r²SCAN run on CaO (space group Cmcm) finished: static k value = 11.0 [observed: CaO (Fm-3m): static permittivity 11.8 (283 K, dielectric measurement at 2 MHz)]
r²SCAN run on LaCuIn (space group P63/mmc) (remark: doubtful: it relaxed to a cell whose proportions differ from the given one's by over 8%) finished: volume = 24.8 A^3/atom
PET-MAD-S 1.6+D3(BJ) (machine-learned potential) run on K2SeI4 (space group I4/mmm), +2.25% shear, axes [001] and [110] finished: strain energy = 0.305 meV atom⁻¹, shearing stress = 0.114 GPa
r²SCAN+D3(BJ) run on monoclinic indium(II) selenide finished: mass density = 5.991 g/cm^3, nearest-neighbor distance averaged over all atoms = 2.678 Å, unit-cell parameter a = 11.73 Å, unit-cell edge length b = 4.104 Å, conventional unit-cell parameter β = 110.3 degrees, shortest interatomic distance involving In = 2.678 Å [observed: InSe (phase not stated): density 5.55 g/cm³]
r²SCAN run on calcium hafnium oxide (space group R-3) finished: calculated Eg = 5.71 eV
GFN1-xTB (tight binding) run on Al7As5Sb2 (space group I-4m2) finished: lowest optical-branch frequency at the BZ center (negative for an imaginary mode) = -43.88 cm-1
DD-RSH-CAM run on Sn3S2Se4 (space group P3m1), +1% uniaxial strain along [0001], other dimensions held finished: calculated direct gap Eg,dir = 1.893 eV
HSE run on PtSeTe (space group P21/m) finished: calculated Eg = 0.00 eV
r²SCAN run on zinc telluride (space group P6422) (remark: without LO-TO splitting) finished: maximum zone-center phonon frequency (no LO-TO splitting) = 190 cm-1 [observed: ZnTe (zinc blende, F-43m): highest zone-centre phonon 177 cm⁻¹ (single crystal, 300 K, off-resonance Raman)]
MACE-MPA-0 (machine-learned potential) run on Mg2ZnSn3O6 (space group Fmm2) finished: speed of sound (shear waves, polycrystal) = 2.303 km/s, Debye temperature ΘD from the average sound velocity = 299.4 K
SevenNet-l3i5 (machine-learned potential) run on Ba2ZrTiO6 (space group Fm-3m) finished: formation energy per atom = -3.16 eV atom⁻¹
PET-OMat-S (machine-learned potential) run on Pd2AgCu3 (space group P4/mmm) finished: volume = 14.0 A^3/atom
GGA-PBEsol run on AgAuICl (space group Cm) finished: calculated Eg = 1.59 eV
r²SCAN+D4 run on Sr3CaZn2 (space group P4/mmm) finished: volume = 35.3 A^3/atom
TM run on HfIr2In (space group Fm-3m) finished: DOS near EF (about ±0.2 eV) = 0.928 states/eV per atom, average Fermi velocity = 3.220 10⁵ m/s
r²SCAN run on IrCu (space group I41/amd), in the unit cell of IrRh finished: calculated Eg = 0.00 eV
HSE run on magnesium carbodiimide (space group R-3m), (0001) in-plane biaxial strain of +2.25% finished: out-of-plane strain normal to (0001) = -0.670 %
PET-OMat-S (machine-learned potential) run on Ti3Mo3Sb2 (space group R32) finished: elastic constant C44 = 84.71 GPa, ν_VRH = 0.290, speed of sound (longitudinal, polycrystalline) = 5.748 km/s, speed of sound (shear waves, polycrystal) = 3.127 km/s, Debye temperature ΘD from the average sound velocity = 404.5 K
r²SCAN run on In4PSb3 (space group R3m), in the unit cell of Ga4PSb3 (remark: without LO-TO splitting) finished: maximum zone-center phonon frequency (no LO-TO splitting) = 365 cm-1
PBEsol on HSE06 bands with spin–orbit coupling run on InAl3N4 (space group Amm2) finished: 300 K electron mobility averaged over x, y and z = 1060 cm2/V·s, electron mobility parallel to the applied stress at 300 K = 996.4 cm2/V·s, mean transverse electron mobility (⊥ to the loading axis, 300 K) = 1091 cm2/V·s, μp at 300 K (isotropic average) = 77.99 cm2/V·s, hole mobility along the stress direction at 300 K = 174.5 cm2/V·s, mean transverse hole mobility μh (⊥ loading axis, T = 300 K) = 29.75 cm2/V·s
evGW0@r²SCAN run on Cu3TaSe2Te2 (space group Cmm2) finished: calculated Eg = 2.08 eV
SG4 run on MgZr2Ge (space group P4/mmm) finished: volume = 19.2 A^3/atom
HSE06+D3(BJ) run on GeGaSbSe (space group P3m1) finished: me* = 0.11 m_e
LDA run on YTiN2 (space group R-3m), in the unit cell of YHfN2 finished: DOS near EF (about ±0.2 eV) = 0.366 states/eV per atom, average Fermi velocity = 5.267 10⁵ m/s